{"compound": "MoTe2", "system": "nanosheet, +4% in-plane biaxial strain", "method": "HSE", "electron affinity (EA) [eV]": 4.00}
{"compound": "trigonal MgZn2O3", "space_group": "P3m1", "system": "(0001) biaxial strain, ε = +2.4%", "method": "GGA-PBEsol", "unit-cell edge length a [Å]": 3.333, "c-axis length [Å]": 15.07, "D_calc [g/cm³]": 4.653, "nearest-neighbor distance averaged over all atoms [Å]": 1.991, "minimum distance from O to its nearest neighbors [Å]": 1.981, "longest O bond length in the first coordination shell [Å]": 2.008}
{"compound": "CdO", "space_group": "Fm-3m", "method": "vdW-DF-cx", "theoretical VBM–CBM gap [eV]": 0.00, "experiment": "band gap 0.84 eV (rocksalt, 300 K, indirect)"}
{"compound": "GaAlAsSb", "space_group": "R3m", "system": "-1% biaxial strain in the (10-10) plane", "method": "PET-MAD-S 1.6 (machine-learned potential)", "lowest q = 0 optical phonon frequency ν_opt (minus sign if imaginary) [1/cm]": 57.57}
{"compound": "rhombohedral Y4GaSb", "space_group": "R-3m", "method": "GGA-PBEsol", "ΔEf [eV/atom]": -0.50}
{"compound": "monoclinic NaH2PO3Te", "space_group": "Cm", "method": "r²SCAN", "effective mass of electrons [m_0]": 0.66}
{"compound": "monoclinic B6N5P", "space_group": "Cm", "system": "+2% (010) biaxial strain, out-of-plane dimension fixed", "method": "r²SCAN", "strain energy per atom [meV atom⁻¹]": 14.01, "⟨σ∥⟩ (tension positive) [GPa]": 15.69}
{"compound": "10H-ZnS", "space_group": "P6_3mc", "system": "+3% [0001] uniaxial strain", "method": "Stillinger-Weber (force field)", "V/N [A^3/atom]": 20.0, "experiment": "unstrained ZnS (10-layer polytype, P63mc): volume 19.76 Å³/atom (diffraction)"}
{"compound": "orthorhombic Ti2N2O", "space_group": "Cmc2_1", "system": "-4.5% [100] uniaxial strain", "method": "GW (G₀W₀@PBE)", "theoretical minimum direct band gap [eV]": 3.451}
{"compound": "trigonal BaSnCO", "space_group": "P3m1", "system": "4 GPa", "method": "GGA-PBEsol", "V/N [A^3/atom]": 19.3}
{"compound": "monoclinic NbReGe2Si2", "space_group": "Cm", "system": "(001) biaxial strain, ε = +0.5%", "method": "GGA-PBE", "density of electronic states g(E) within roughly 0.2 eV on either side of the Fermi level [states/eV per atom]": 0.242}
{"compound": "trigonal In3BP3Sb", "space_group": "P3m1", "method": "PET-OMat-S (machine-learned potential)", "V/N [A^3/atom]": 24.5}
{"compound": "orthorhombic CoNi4Si10", "space_group": "Immm", "system": "-3% (100) biaxial strain, out-of-plane dimension fixed", "method": "GFN1-xTB (tight binding)", "strain energy per atom [meV atom⁻¹]": 20.68, "⟨σ∥⟩ (tension positive) [GPa]": -8.388}
{"compound": "tetragonal CdZnSe2", "space_group": "P-4m2", "method": "GW (G₀W₀@PBE)", "theoretical minimum direct band gap [eV]": 1.389, "experiment": "CdZnSe2 (alloy, F-43m): band gap 2.1 eV (experimental value quoted from Adachi's 2009 compilation)"}
{"compound": "tetragonal LaAl4", "space_group": "I4/mmm", "system": "with the lattice vectors of SrAl4", "method": "GGA-PBE", "ρλ product along [001] [10⁻¹⁶ Ω m²]": 10.90}
{"compound": "orthorhombic MoCrO6", "space_group": "Amm2", "method": "MACE-MPA-0 (machine-learned potential)", "V/N [A^3/atom]": 15.9}
{"compound": "AgAlPt3O8", "space_group": "R3m", "method": "PW91", "remark": "doubtful", "orientationally averaged effective hole mass (harmonic average) [m_0]": 6.155}
{"compound": "rhombohedral FeCo2", "space_group": "R3m", "system": "+3% (10-10) biaxial strain, out-of-plane dimension fixed", "method": "GGA-PBEsol", "remark": "doubtful", "density of electronic states g(E) within roughly 0.2 eV on either side of the Fermi level [states/eV per atom]": 1.099, "spin polarization around the Fermi energy [%]": -51.41, "highest spin magnetic moment among all atomic sites [μB]": 2.814, "strain energy per atom [meV atom⁻¹]": 24.38}
{"compound": "NiAs-type TiSb", "space_group": "P63/mmc", "method": "LDA", "density of electronic states g(E) within roughly 0.2 eV on either side of the Fermi level [states/eV per atom]": 0.918, "average vF [10⁵ m/s]": 2.465}
{"compound": "tetragonal CuInSe2", "space_group": "P-4m2", "system": "+3% [001] uniaxial strain", "method": "optB88-vdW", "V/N [A^3/atom]": 26.3, "experiment": "unstrained CuInSe2 (I-42d): volume 24.29 Å³/atom (diffraction)"}
{"compound": "cubic Ni2PdSn", "space_group": "F-43m", "method": "MACE-MPA-0 (machine-learned potential)", "remark": "without LO-TO splitting", "ω_max(Γ) [1/cm]": 187}
{"compound": "tetragonal NaCuO", "space_group": "I4/mmm", "system": "-1.5% [100] uniaxial strain", "method": "GGA-PBE", "strain energy per atom [meV atom⁻¹]": 0.764, "σ (uniaxial, tension positive) [GPa]": -0.954}
{"compound": "rhombohedral Ti3PtS8", "space_group": "R-3m", "method": "GGA-PBE", "D_calc [g/cm³]": 4.147, "nearest-neighbor distance averaged over all atoms [Å]": 2.426, "unit-cell edge length a [Å]": 6.934, "c-axis length [Å]": 17.17, "average Ti-site bond length (6 nearest neighbors) [Å]": 2.440}
{"compound": "beta-Si3N4", "system": "relaxed from P63", "method": "PET-OMat-S+D3(BJ) (machine-learned potential)", "V/N [A^3/atom]": 10.4, "experiment": "volume 10.39 Å³/atom (150 K, diffraction)"}
{"compound": "trigonal Hf3TiNb2N6", "space_group": "P-3m1", "method": "LAK", "density of electronic states g(E) within roughly 0.4 eV on either side of the Fermi level [states/eV per atom]": 0.349}
{"compound": "orthorhombic SnSi5Ge6", "space_group": "Pmm2", "method": "PET-OMat-S (machine-learned potential)", "Voigt–Reuss–Hill shear modulus [GPa]": 46.98, "Young's modulus (Voigt–Reuss–Hill average) [GPa]": 114.1, "isotropic Poisson ratio (VRH)": 0.214, "calculated Vickers hardness (empirical relation) [GPa]": 7.094, "aggregate compressional wave velocity VP [km s⁻¹]": 5.566, "aggregate shear-wave velocity VS [km s⁻¹]": 3.358}
{"compound": "monoclinic W2MoSi6", "space_group": "C2/m", "system": "(010) biaxial strain, ε = -0.5%", "method": "MACE-MPA-0 (machine-learned potential)", "V/N [A^3/atom]": 13.4}
{"compound": "tetragonal BaCaNb2O6", "space_group": "P4/mmm", "system": "10 GPa", "method": "r²SCAN", "density of electronic states g(E) within roughly 0.2 eV on either side of the Fermi level [states/eV per atom]": 0.237}
{"compound": "monoclinic W3Ti4MoSi8", "space_group": "Pm", "system": "(010) biaxial strain, ε = +1.6%", "method": "LAK", "density of electronic states g(E) within roughly 0.4 eV on either side of the Fermi level [states/eV per atom]": 0.584}
{"compound": "trigonal GaBN2", "space_group": "P3m1", "method": "GGA-PBEsol", "elastic stiffness c13 [GPa]": 108.4, "elastic stiffness c33 [GPa]": 688.4, "elastic stiffness c44 [GPa]": 126.5, "isotropic Poisson ratio (VRH)": 0.264, "calculated Vickers hardness (empirical relation) [GPa]": 20.78, "aggregate compressional wave velocity VP [km s⁻¹]": 9.023}
{"compound": "tetragonal Sr3HfTiO7", "space_group": "I4mm", "method": "mBJ", "effective mass of electrons [m_0]": 0.93}
{"compound": "FeRhNiAl", "space_group": "Pmmm", "system": "on the lattice of FeRhPtAl", "method": "GGA-PBE", "density of electronic states g(E) within roughly 0.2 eV on either side of the Fermi level [states/eV per atom]": 0.925, "average vF [10⁵ m/s]": 2.421, "spin polarization around the Fermi energy [%]": -69.45, "highest spin magnetic moment among all atomic sites [μB]": 2.989}